Calculated properties

Within hybrid DFT (HSE06), Sr3ZrGe2O9 (space group P-3m1) is found to have a calculated E_g^dir of 4.61 eV and a calculated E_g^SOC of 4.39 eV.
HoAsO4 (space group I4_1/amd) was studied in hybrid DFT (HSE06) (remark: 4f levels left out), where its calculated E_g^dir equals 6.13 eV.
Within DFT (r2SCAN), Ti2Mo2Mn (space group R-3m) is found to have a net spin moment of 0.0 μB/atom.
MgSe (space group P63/mmc) was studied in HSEsol, where its ΔH_f equals -1.4 eV/atom. Experiment gives MgSe (phase not stated) a formation enthalpy of -65.2 kcal/mol (298 K).
Within hybrid DFT (HSE06), Al8CON6 (space group Pmn2_1) is found to have a calculated E_g of 5.0 eV.
Within r2SCAN+rVV10, NaPt3In5Ga (space group P-3m1) is found to have a net spin moment of 0.0 μB/atom.
Within HSEsol, In32Sb2Te15S31 (space group Pmm2) is found to have a net spin moment of 0.0 μB/atom.
Within DFT (r2SCAN), Nb2MoCN2 (space group Pmm2) is found to have a bulk modulus B of 341 GPa.
A (010) slab of Nd4Ni4In (space group Immm) was studied in DFT (r2SCAN), where its r2SCAN E_ads(N2, molecular) equals -1.37 eV.
Within DFT (r2SCAN), LaNbO4 (space group I41/amd) is found to have a V/N of 17 Å3/atom. In the lab, LaNbO4 (C2/c) shows a volume of 13.85 Å³/atom (diffraction).
Within DFT (r2SCAN), a (100) slab of ErScNi (space group Pmc2_1) (spin-unpolarized) is found to have a surface energy per unit area of 1.3 J m⁻².
Within DFT (r2SCAN), ScNi2Al (space group Fm-3m) is found to have a net spin moment of 0.0 μB/atom.
AgOsO3 (space group F-43m) was studied in DFT (r2SCAN), where its calculated E_g equals 0.0 eV.
LaNiIrGaGe (space group P4/nmm) was studied in DFT (LDA), where its V/N equals 17 Å3/atom.
Within r2SCAN+rVV10, YO (space group R-3m) is found to have a ΔH_f of -3.2 eV/atom.
Within DFT (PBEsol), the (001) surface of Mg2Zr3N5 (space group I4/mmm) is found to have a surface energy per unit area of 1.1 J m⁻².
A (110) slab of Zr2Ru3OsSi2 (space group Pn-3m) was studied in DFT (r2SCAN) (remark: may be polar), where its surface energy per unit area equals 2.2 J m⁻².
Within DFT (r2SCAN), BaCa5YBi2AlO6 (space group Cmcm) is found to have a mass per unit volume of 4.74 g/cm3, an energy relative to competing phases of 42 meV per atom and a cohesion energy of 5.28 eV/atom.
AgAuSe (space group C2/m) was studied in hybrid DFT (HSE06), where its calculated E_g equals 0.8 eV.
LaHgSb (space group Cmcm) was studied in r2SCAN+D4, where its G equals 19 GPa and its Young's modulus equals 49 GPa.
Mo3HSF23 (space group I4mm) was studied in optB86b-vdW, where its net spin moment equals 0.0 μB/atom.
Within DFT (r2SCAN), Sc7Fe6Ga (space group R-3) is found to have a highest magnetic moment on any atom of 2.64 Bohr magnetons, a volume magnetization μ_0M of 0.47 T, an abs(P(E_F)) of 23 % and a ferromagnetic stabilization energy relative to the lowest competing magnetic order of 16 meV per magnetic atom.
The (100) surface of RbKLiAlAs2 (space group Pbcm) was studied in r2SCAN+rVV10, where its semilocal ionization energy equals 1.65 eV and its electron affinity (semilocal DFT) equals -0.59 eV.
LiTaNb2 (space group Cmme) was studied in DFT (r2SCAN), where its ΔH_f equals 0.1 eV/atom.
V2O5 (space group I4/m) was studied in r2SCAN+D4, where its ΔH_f equals -2.5 eV/atom. In experiments on V2O5 (Pmmn), the formation enthalpy is -373 kcal/mol (298 K).
CdZnAlAsSe2 (space group P2) was studied in DFT (r2SCAN), where its G equals 27 GPa and its Young's modulus equals 70 GPa.
Within DFT (r2SCAN), Li2ZrO3 (space group Cmcm) is found to have a bulk modulus B of 118 GPa.
Within r2SCAN+rVV10, ThRu2Si (space group Cmcm) is found to have a mass per unit volume of 10.41 g/cm3, an energy relative to competing phases of 14 meV per atom, a cohesion energy of 6.84 eV/atom and a D(E_F) of 0.30 per eV per atom.
Within the study of a defect (r2SCAN, against HSE06's band edges, with one trapped carrier's self-interaction removed), the point defect H_i in La6MoO12 (space group R-3) is found to have a defect formation energy (DFE) with E_F at the center of the band gap, under defect-favoring growth conditions of -0.22 eV.
KGaBr4 (space group R3c) was studied in hybrid DFT (HSE06), where its calculated E_g^dir equals 4.91 eV and its calculated E_g^SOC equals 4.76 eV.
Within r2SCAN+U, PtTi5O12 (space group F222) is found to have a bulk modulus B of 189 GPa.
Within r2SCAN+rVV10, monazite-type LaVO4 (spin-unpolarized) is found to have a V/N of 14 Å3/atom. Experiment gives LaVO4 (P21/c) a volume of 13.90 Å³/atom (293 K, diffraction).